Crystal  Symmetry  Case  Theory  Remark  Result  experimental value
LaSiTe3  P-31m  -  r2SCAN+rVV10  -  theoretical electronic band gap 1.15 eV  -
Ba2AuO2I  R-3m, No. 166  -  MGGAC  doubtful  harmonic average of the effective mass of holes over crystal directions 4.955 mₑ  -
ScAgNiGa  P-6m2, No. 187  -  TM  doubtful: it includes the strain energy of another functional's geometry  energy relative to the P63mc phase 7.19 meV per atom  -
wurtzite-stannite Cu2CdGeS4  Pmn21  -  HSE  -  theoretical lowest direct bandgap 1.788 eV  band gap 2.0 eV (wurtz-stannite, 300 K, average or recommended value)
YAuSn2S4  P2/m, No. 10  -  GGA-PBEsol  -  theoretical electronic band gap 0.00 eV  -
Li3VO4  I-43m  -  HSE  -  theoretical electronic band gap 4.16 eV  Li3VO4 (Pmn21): optical gap 3.87 eV (single crystal, UV-visible transmission edge)
Hf2SnS4Te2  P3m1, No. 156  -  rev-vdW-DF2  -  volume 25.3 Å3/atom  -
Ru2HfVN4  R3m  on the lattice of Al2HfVN4  GGA-PBEsol  -  theoretical electronic band gap 0.00 eV  -